Simulation summary

SrSiAs2 (I-42d) by r2SCAN meta-GGA → volume 25.5 Å³/atom
CaNiAu5As3 (Pm) by r2SCAN meta-GGA → volume 18.9 Å³/atom
NaLiCuOF2 (Amm2) by r2SCAN meta-GGA → volume 10.4 Å³/atom
willemite-II Si3N4 (I-43d) by r2SCAN meta-GGA → volume 9.6 Å³/atom [experiment: Si3N4 (P63/m): volume 10.40 Å³/atom (295 K, diffraction)]
BaCuRuO5 (P42/mmc) by r2SCAN meta-GGA → volume 15.1 Å³/atom
Li5BeMn2N3S (Pc) by r2SCAN meta-GGA → volume 10.9 Å³/atom
Gd2IrO5 (C2/m) by r2SCAN meta-GGA → volume 13.9 Å³/atom
Ni2MoO6 (P1) by r2SCAN+U → volume 11.2 Å³/atom